We ran r²SCAN+D3(BJ) on Bi substituting for Se (site 2 of 3) in Hf2Se3Te in Pm (1 in 12) and found that its calculated ε(lowest unoccupied) − ε(highest occupied) is 0.000 eV.
When As1 Bi1 Pd6 in No. 12 is calculated with r²SCAN, the calculated bandgap energy is 0.0 eV.
We ran r²SCAN on Pd substituting for Li (site 3 of 4) in Li4CuCl5 in R3m (1 in 16) and found that its unit-cell edge length a is 3.878 Å, its cell parameter along the c axis is 46.90 Å, its doped-site bond distance d_avg, averaged over the 4 nearest neighbours is 2.556 Å and its relative change in volume per atom is 0.088 %.
We ran DFT-LDA on a rhenium-for-titanium substitution in rutile titanium(IV) oxide (on 1 of 16 sublattice sites) and found that its net spin magnetic moment per cell is 2.949 Bohr magnetons and its maximum spin magnetic moment on a single atom is 1.351 Bohr magnetons.
We ran GGA-PBEsol on a cadmium-for-scandium substitution in S3 Sc1 U1 in No. 63 (on 1 of 6 sublattice sites) and found that its unit-cell edge length a is 3.668 Å, its b-axis length is 12.12 Å, its cell parameter along the c axis is 8.919 Å, its doped-site bond distance d_avg, averaged over the 6 nearest neighbours is 2.616 Å and its relative change in volume per atom is 1.026 %.
We ran HSE on the (0001) surface plane of Cu3 Ga3 Rh1 in No. 176 (4.1 Å thick film) and found that its WF is 4.4 eV.
We ran rVV10 on a neutral tellurium-on-calcium antisite (site 2 of 2) in Ca3 S4 Sb2 Te2 in No. 12 (vs. pure elements, 33 atoms/cell) and found that its formation energy is 5.6 eV.
When Sc2InN3 in Pmmn is calculated with HSE12, the calculated bandgap energy is 2.4 eV.
When a neutral nitrogen vacancy (site 5 of 5) in Ga8 N7 P1 in No. 8 (vs. pure elements, 32 atoms/cell) is calculated with MACE-MPA-0 (machine-learned potential), the formation energy is 2.8 eV.
When the (11-20) surface of CsLiTlBi in R3m (4.9 Å film) is calculated with GGA-PBEsol, the calculated bandgap energy is 1.0 eV.
We ran GGA-PBEsol on tetragonal SiS2 in I-42d and found that its cell volume per atom is 22 Å^3/atom. Experiment gives it a volume of 21.34 Å³/atom (diffraction).
We ran GGA-PBEsol on a neutral Y-on-Hf antisite in MgY2HfO6 in R3 (40-atom cell) and found that its net spin magnetic moment per cell is 1 Bohr magnetons and its maximum spin magnetic moment on a single atom is 0.107 Bohr magnetons.